r2SCAN gives orthorhombic Ga$_{2}$In$_{3}$Sr$_{3}$ in Cmcm, no. 63 a formation energy per atom of -0.6 eV/atom.
r2SCAN gives tetragonal Pb$_{8}$Te in I4/mmm, no. 139 a formation energy per atom of 0.0 eV/atom.
r2SCAN predicts that cubic Ir$_{7}$Mg in Fm$\bar{3}$m, no. 225 has a formation energy per atom of -0.2 eV/atom.
r2SCAN gives hexagonal Al$_{3}$Ni$_{2}$Nd in P6/mmm, no. 191 a formation energy per atom of -0.6 eV/atom.
r2SCAN+rVV10 predicts that Bi8MoAs7S24 in P1 has a formation energy per atom of -0.3 eV/atom.
r2SCAN gives hexagonal AlSc$_{4}$N$_{3}$ in P6$_{3}$/mmc, no. 194 a formation energy per atom of -1.7 eV/atom.
r2SCAN predicts that CaPbAl4O8 in Imm2 has a formation energy per atom of -3.0 eV/atom.
r2SCAN predicts that orthorhombic RhNi$_{2}$ in Immm, no. 71 has a formation energy per atom of 0.0 eV/atom.
r2SCAN gives monoclinic ThCu$_{2}$Rb$_{2}$S$_{4}$ in C2/m, no. 12 a formation energy per atom of -1.4 eV/atom.
HSE06 gives KFeSiO4 in P31c a formation energy per atom of -2.3 eV/atom.
r2SCAN gives rhombohedral MoBi$_{15}$Lu$_{16}$O$_{48}$ in R3, no. 146 a formation energy per atom of -2.5 eV/atom.
r2SCAN gives hexagonal GaTa$_{4}$C$_{3}$ in P6$_{3}$/mmc, no. 194 a formation energy per atom of -0.7 eV/atom.
r2SCAN+rVV10 gives tetragonal BiScSr in I4/mmm, no. 139 a formation energy per atom of -0.8 eV/atom.
r2SCAN predicts that tetragonal RuTi$_{15}$Pb$_{16}$O$_{48}$ in I4mm, no. 107 has a formation energy per atom of -2.5 eV/atom.
r2SCAN+rVV10 predicts that hexagonal MoMgN$_{2}$ in P6$_{3}$/mmc, no. 194 has a formation energy per atom of -0.8 eV/atom.
r2SCAN+rVV10 gives PdAl31Bi16P16 in C2 a formation energy per atom of -0.3 eV/atom.
vdW-DF-cx predicts that rhombohedral InBi$_{3}$Se$_{6}$ in R3m, no. 160 has a formation energy per atom of -0.4 eV/atom.
r2SCANh predicts that triclinic Sc$_{6}$Bi$_{17}$LuO$_{36}$ in P1, no. 1 has a formation energy per atom of -1.9 eV/atom.
r2SCAN gives orthorhombic Sn$_{2}$PdY in Cmcm, no. 63 a formation energy per atom of -0.7 eV/atom.
r2SCAN predicts that Cs2Zr(BO3)2 in R-3m has a formation energy per atom of -2.8 eV/atom.
r2SCAN+rVV10 gives Cd3SiO5 in P4/nmm a formation energy per atom of -1.9 eV/atom.
r2SCAN gives MnPd2 in I4/mmm a formation energy per atom of -0.4 eV/atom.
r2SCAN predicts that cubic In$_{3}$Rh$_{4}$Nb in Im$\bar{3}$m, no. 229 has a formation energy per atom of -0.4 eV/atom.
r2SCAN predicts that cubic TiZr$_{6}$N$_{8}$ in Fm$\bar{3}$m, no. 225 has a formation energy per atom of -1.9 eV/atom.
r2SCAN+U predicts that monoclinic VMg$_{3}$LiO$_{5}$ in Cm, no. 8 has a formation energy per atom of -2.8 eV/atom.
r2SCAN predicts that trigonal In$_{3}$Sr$_{9}$O$_{2}$ in P$\bar{3}$m1, no. 164 has a formation energy per atom of -1.1 eV/atom.
r2SCAN+U gives rhombohedral TiFe$_{3}$Bi$_{3}$SrO$_{12}$ in R3, no. 146 a formation energy per atom of -2.0 eV/atom.
r2SCAN predicts that orthorhombic Al$_{4}$NiBa in Pmma, no. 51 has a formation energy per atom of -0.4 eV/atom.
r2SCAN gives chalcopyrite cadmium germanium phosphide a formation energy per atom of -0.2 eV/atom. In the lab, CdGeP2 (I-42d) shows a formation enthalpy of -97.2 kJ/mol.
r2SCAN predicts that SbAsSe3 in P21/c has a formation energy per atom of -0.2 eV/atom.
r2SCAN+rVV10 gives FeB-type PtY a formation energy per atom of -1.3 eV/atom. As measured, it has a formation enthalpy of -208 kJ/mol, or -1.078 eV/atom (powder, direct synthesis calorimetry at 1473 K).
r2SCAN gives HfZr2Ir in I-42m a formation energy per atom of -0.6 eV/atom.